cubic Co₄MnPr [F4̄3m] by r²SCAN => cell volume per atom 14.7 Å³/atom
orthorhombic ZnCuMg [Imma] by r²SCAN => cell volume per atom 14.8 Å³/atom
rhombohedral In₂Zn₂S₅ [R3m] by r²SCAN+rVV10 => cell volume per atom 21.8 Å³/atom; vs experiment: volume 22.00 Å³/atom (diffraction)
tetragonal Li₃N₄ [I4/mmm] by r²SCAN => cell volume per atom 10.8 Å³/atom